First-principles data

hcp In, relaxed from hcp by PW91 => calculated band gap 0.00 eV [experimental value: In (phase not stated): band gap = 0 eV (a metal, no gap)]
Y2OSeTe (space group R3m) by DFT-PBE => calculated band gap 0.37 eV
3R-MoS2 (space group R3m), +3.6% [11-20] uniaxial strain by HSE06@PBE => calculated band gap 1.19 eV
rhombohedral NaNbO3 (space group R3c) by GLLB-SC => calculated band gap 4.99 eV [experimental value: NaNbO3 (perovskite, Pbcm): band gap = 3.3 eV]
OsSnS (osmium tin sulfide) (space group Pmn21) by DFT-PBE => calculated band gap 0.52 eV
1T-SnSe2 (space group P-3m1), +6.75% shear strain between [11-20] and [1-100] by DFT-HSE06 => calculated band gap 0.65 eV [experimental value: unstrained SnSe2 (CdI2 type (C6), P-3m1): band gap = 1.0 eV (indirect)]
MgZnO2 (magnesium zinc oxide) (space group Cm) by HSE06@PBE => calculated band gap 3.64 eV [experimental value: Mg0.5Zn0.5O (alloy): band gap = 4.5 eV (film)]
GeSi9 (space group Cm), -2% uniaxial strain along [010] by LAK => calculated band gap 0.93 eV
Nb-Mn-Al compound NbMn2Al (space group Fm-3m), constrained to the VMn2Al lattice by DFT-PBEsol => calculated band gap 0.00 eV
YIn2N3 (yttrium indium nitride) (space group Immm) by DFT-HSE06 => calculated band gap 1.18 eV
SnO2 (tin oxide) (space group P42/mnm), constrained to the TiO2 lattice by GW (G0W0 from PBE) => calculated band gap 5.02 eV [experimental value: unstrained SnO2 (P42/mnm): band gap = 3.5 eV (approximate)]
cubic LaAlO3 (space group Pm-3m), +3% uniaxial strain along [111], other dimensions held by HSE06@PBE => calculated band gap 5.07 eV [experimental value: unstrained LaAlO3 (R-3c): band gap = 5.6 eV (single crystal, optical measurement)]
Hg2P3Cl (space group C2/c), +1.6% [100] uniaxial strain by HSE06@PBE => calculated band gap 1.62 eV
Mg2Zn3O5 (space group I-4m2) by DFT-PBE => calculated band gap 1.46 eV [experimental value: Zn0.6Mg0.4O (alloy, wurtzite, P63mc): optical gap = 4.35 eV (film, 298 K, approximate, excitonic absorption edge, barrier layers, optical transmittance)]
InGaPAs (space group R3m), (0001)-plane biaxial strain: +0.5% by DFT-HSE06 => calculated band gap 0.70 eV
GeBi2STe3, nanosheet by DFT-HSE06 => calculated band gap 0.52 eV
tetragonal BaTiO3 (space group P4mm) by GW (G0W0 from PBE) => calculated band gap 3.32 eV [experimental value: band gap = 3.3 eV (perovskite, approximate)]
Ta3Mo2VC6 (tantalum molybdenum vanadium carbide) (space group Pm) by DFT-PBE => calculated band gap 0.00 eV
In2PAs (space group P3m1), P3m1 order with 33% unlike pairs by DFT-HSE06 => calculated band gap 0.87 eV
cubic SrTiO3 (space group Pm-3m) by GW (G0W0 from PBE) => calculated band gap 3.18 eV [experimental value: band gap = 3.2 eV (cubic perovskite)]
rutile TiO2 (space group P42/mnm) by DFT-HSE06 => calculated band gap 3.38 eV [experimental value: band gap = 3.0 eV (rutile)]
Li2TaSbO6 (space group R3) by TPSS => calculated band gap 3.11 eV
GaYN2 (gallium yttrium nitride) (space group P3m1) by PBE0 => calculated band gap 2.54 eV
K2TaNbO6 (potassium tantalum niobium oxide) (space group R3m) by DFT-PBE => calculated band gap 2.04 eV [experimental value: KTa0.5Nb0.5O3 (alloy): band gap = 3.6 eV]
PtCo2NiSi4 (platinum cobalt nickel silicide) (space group Pm), constrained to the PtPd2NiSi4 lattice by DFT-PBE => calculated band gap 0.00 eV
hexagonal WSi2 (space group P6222) by HSEsol => calculated band gap 0.48 eV [experimental value: WSi2 (hexagonal, P6222): band gap = 0.4 eV (film, from temperature dependence of resistivity, resistivity versus temperature)]
cubic perovskite SrSnO3, at p = 5 GPa by GW (G0W0 from PBE) => calculated band gap 3.07 eV [experimental value: SrSnO3 (Pnma) at ambient pressure: optical gap = 4.1 eV (roughly, an indirect gap, at an unstated temperature)]
InAlP2 (indium aluminum phosphide) (space group P-4m2) by PBEsol0 => calculated band gap 2.88 eV [experimental value: Al0.5In0.5P (alloy, F-43m): smallest direct gap = 2.69 eV (film, 5 K)]
AlSb (aluminum antimonide) (space group F-43m), under biaxial strain of +3% in the (001) plane, other dimensions fixed by DFT (LDA) => calculated band gap 0.97 eV [experimental value: unstrained AlSb (cubic, F-43m): band gap = 1.62 eV (298 K)]
PbSrTiSnO6 (space group P4/mmm), constrained to the PbSrZrSnO6 lattice by DFT-PBEsol => calculated band gap 1.26 eV
Si5C2Ge3 (space group I-4m2), (001)-plane biaxial strain: +3% by DFT-r2SCAN => calculated band gap 0.00 eV
CoNiGeSi (space group Pmm2), (010)-plane biaxial strain: -1.2% by WC => calculated band gap 0.00 eV